DFT results

## triclinic La₃₆Mo₅O₇₂Te [P-1]
r2SCAN results
energy of formation: -3.41 eV per atom

## zircon-type lutetium vanadate [I4₁/amd]
DD-r²SCANH with spin-orbit coupling results
computed band gap: 5.45 eV
experimental value: band gap = 3.79 eV (normal-incidence reflectance maximum)

## FeNiP [Pnma]
r2SCAN results
energy of the cheapest swap of two unlike atoms: 0.34 eV

## epsilon-bismuth trioxide, Ni interstitial
r²SCAN, against HSE06's band edges results
defect's donor level, below the conduction-band bottom: 0.26 eV
defect's acceptor level, above the valence-band top: 3.01 eV
defect's deepest level, from the nearer band edge: 1.29 eV

## rhombohedral AlGeTe [R-3m]
r²SCAN+D4 results
shear modulus: 20 GPa
Young's modulus: 48 GPa

## monoclinic GeO₅Pb₃ [P2₁]
DD-r²SCANH with spin-orbit coupling results
excess of the least direct gap over the band gap by DD-r2SCANH: 0.05 eV

## orthorhombic Ir₂Sc₇Te₂ [Imm2]
r2SCAN results
elongation of the equilibrium shape: 1.54
flatness of the equilibrium shape: 1.038
share of the equilibrium shape on its main form of face: 43 %
mean surface energy of the equilibrium shape: 0.95 J/m²
formation energy of a 5 nm particle: -0.805 eV per atom
sphericity of the equilibrium shape: 0.91

## tetragonal As₄Mg₂SiSn [I-4]
a search for surface states (r²SCAN+rVV10) results
remark: may differ on a face or cut of like energy
computed reach of empty surface states into the gap: 0.56 eV
computed reach of filled surface states into the gap: 0.00 eV
computed part of the gap that surface states fill: 0.56 eV

## monoclinic Ag₂CdSSe₃Si [Cm]
HSE06+D3 results
computed band gap: 1.60 eV

## orthorhombic Ir₃Mg₂Zr [Cmmm]
r2SCAN results
volume: 15.7 Å³ per atom

## tetragonal AgNa₁₅Rb₈Sb₈Se₃₂ (101) [I-4]
r2SCAN results
surface energy: 0.26 J/m²

## orthorhombic BaGeHgTe₄ [Ama2]
r2SCAN results
electronic permittivity by r2SCAN: 8.88

## half-Heusler GaLiSn (111)
r2SCAN results
surface energy: 0.82 J/m²

## rhombohedral HfNOTb (0001) [R3m]
RPBE results
adsorption energy of N by RPBE: -1.31 eV

## cubic BHfRh₃ (100) [Pm-3m]
PBEsol results
work function: 3.84 eV

## orthorhombic Ba₂La₂Se₅ [Cmcm]
r2SCAN results
net moment: 0.00 μB per atom

## orthorhombic Cu₂Ga₃Zr₂ [Cmcm]
r²SCAN+rVV10 results
density: 7.62 g/cm³
energy above competing phases: 11 meV/atom
cohesive energy: 4.71 eV/atom
states at Fermi level: 0.25 per eV per atom

## orthorhombic Ba₂CuF₆ [Cmce]
r²SCAN+U+rVV10 results
shear modulus: 27 GPa
Young's modulus: 71 GPa

## hexagonal BFeNb [P-62m]
r2SCAN results
density: 7.94 g/cm³
energy above competing phases: 62 meV/atom
cohesive energy: 6.27 eV/atom
states at Fermi level: 0.40 per eV per atom

## wurtzite-stannite copper cadmium germanium sulfide (010)
the study of adsorption in HSE06 (starting from r²SCAN's structures) results
adsorption energy of H by HSE06: 1.19 eV

## rhombohedral Bi₁₅O₅₆ScZr₁₆ [R-3m]
r2SCAN results
energy of formation: -2.62 eV per atom

## orthorhombic Pt₃Ta [Pmmn]
r²SCAN+rVV10 results
bulk modulus: 295 GPa

## rhombohedral C₅Hf₄Nb [R-3m]
PBEsol results
shear modulus: 200 GPa
Young's modulus: 480 GPa

## L10 iron palladium
r2SCAN results
computed band gap: 0.00 eV

## orthorhombic LiAlSe₂ (lithium aluminum diselenide) [Pna2₁]
r²SCAN+rVV10 results
volume: 23.0 Å³ per atom

## orthorhombic CaNb₈O₁₄ [Pbam]
r2SCAN results
bulk modulus: 188 GPa

## Ca2CdSb2 [Pnma]
DD-RSH-CAM with spin-orbit coupling results
computed band gap: 0.80 eV

## pyrochlore cadmium niobate, compare: mixture
PBEsol results
volume in PBEsol: 12.64 Å³ per atom
formation energy in PBEsol: -2.148 eV per atom
experimental value: volume = 12.67 Å³/atom (diffraction)

## rock salt zirconium mononitride (100)
RPBE results
remark: on (100), O next to Zr, H to N and Zr
barrier to splitting adsorbed H2O in RPBE: 0.27 eV
transition-state energy for splitting H2O in RPBE: -0.048 eV

## tetragonal GeMg₂P₄Sn [I-4]
derived from HSE06, and from the study of doping limits (r²SCAN, against HSE06's band edges) results
span between the two doping limits: 1.21 eV

## orthorhombic CuNiY (013) [Pmma], no spin
r2SCAN results
surface energy: 1.38 J/m²

## BeCN2 [I-4m2]
r²SCAN+rVV10 results
density: 2.17 g/cm³
energy above competing phases: 73 meV/atom
cohesive energy: 5.87 eV/atom